Computed values

Q: What does r2SCAN+rVV10 give for SnNi₂Ti [No. 225]?
A: The average volume per atom is 13.8 Å³/atom.
In experiments on SnNi2Ti (Fm-3m), the volume is 14.11 Å³/atom (diffraction).

Task: estimate the r²SCAN result for In2Al3As2Sb3 [Imm2] (on the lattice of In2Ga3As2Sb3) (remark: without LO-TO splitting).
Answer: ω_max(Γ) 345 cm⁻¹

Q: What does PBEsol give for 2H-silicon carbide [No. 186] (-1.6% uniaxial strain along [1-100])?
A: The softest optical mode frequency at q = 0 (negative if unstable) is 251.4 cm⁻¹, the average κL at 300 K is 528.1 W/m·K, the lattice thermal conductivity perpendicular to the c axis at 300 K is 557.9 W/m·K, the c-axis κ_lat at 300 K is 468.7 W/m·K and the directionally averaged lattice thermal conductivity at 300 K without isotope scattering is 601.8 W/m·K.
When unstrained SiC (4H, P63mc) is measured, the thermal conductivity is 345 W/(m K) (single crystal, along c, 300 K, semi-insulating). When unstrained SiC (hexagonal (4H/6H)) is measured, the thermal conductivity is 500 W/(m K). When unstrained SiC (hexagonal α, P63mc) is measured, the thermal conductivity is 490 W/(m K) (single crystal, in the basal plane, 298 K).

Q: What does PET-MAD-S 1.6 (machine-learned potential) give for AlMoTi₂N₂ [No. 44] (at 8 GPa) (remark: without LO-TO splitting)?
A: The ω_max(Γ) is 714 cm⁻¹.

Task: estimate the HSE06+D3 result for ordered Hf₀.₅Zr₀.₅S₂ [No. 10] (-3% uniaxial strain along [010], other dimensions held) (remark: without LO-TO splitting).
Answer: ω_max(Γ) 366 cm⁻¹

Task: estimate the PET-OMat-S+D3(BJ) (machine-learned potential) result for CdPbBr₂I₂ [No. 12] (+2.25% shear strain between [010] and [001]).
Answer: energy difference ΔE with respect to the unstrained lattice 0.588 meV/atom and shear stress component 0.244 GPa

Task: estimate the r²SCAN result for ordered Sn₀.₂₅Ge₀.₁₂₅Si₀.₆₂₅ [No. 111] (+3% uniaxial strain along [110]).
Answer: energy difference ΔE with respect to the unstrained lattice 8.229 meV/atom and uniaxial normal stress (compression negative) 3.660 GPa

Task: estimate the mTASK result for VMgO₃ [No. 63] (+0.8% biaxial strain in the (100) plane).
Answer: magnetic moment 0.20 μB/atom

Q: What does LDA give for molybdenum diarsenide [No. 12]?
A: The near-Fermi-level density of states (DOS, window half-width ≈ 0.2 eV) is 0.376 states/eV per atom.

Q: What does PET-MAD-S 1.6 (machine-learned potential) give for L12 MgPt₃?
A: The average volume per atom is 15.2 Å³/atom.
In experiments on MgPt3 (P4/mmm), the volume is 14.00 Å³/atom (diffraction).

Task: estimate the PBEsol result for AlCdSbSe [No. 160] (-3% biaxial strain in the (0001) plane, other dimensions held).
Answer: softest optical mode frequency at q = 0 (negative if unstable) 35.57 cm⁻¹

Q: What does PBEsol give for ordered BeMgSe₀.₅Te₁.₅ [No. 160]?
A: The C13 is 29.10 GPa, the C33 is 100.8 GPa, the C44 is 11.45 GPa, the Poisson's ratio (Hill) is 0.329, the vL (polycrystal) is 4.142 km s⁻¹ and the aggregate shear-wave velocity VS is 2.091 km s⁻¹.

Q: What does HSE06 give for ordered Cd₀.₇₅Zn₀.₂₅O [No. 215] (-1% biaxial strain in the (110) plane)?
A: The theoretical density is 6.470 g/cm3, the mean NN distance is 2.064 Å, the shortest O nearest-neighbour distance is 1.990 Å, the largest O–ligand distance in the first coordination shell is 2.189 Å and the (110) out-of-plane strain is 1.152 %.

Task: estimate the MACE-MPA-0 (machine-learned potential) result for FeMn₂CrTa₂ [No. 12].
Answer: formation energy -0.20 eV/atom

Task: estimate the LDA result for Al₃PdZr₂ [No. 166] (+3% uniaxial strain along [1-100], other dimensions held).
Answer: near-Fermi-level density of states (DOS, window half-width ≈ 0.2 eV) 1.012 states/eV per atom

Q: What does HISS give for InPdTi [No. 63] (on the lattice of HfPdIn)?
A: The magnetic moment is 0.45 μB/atom.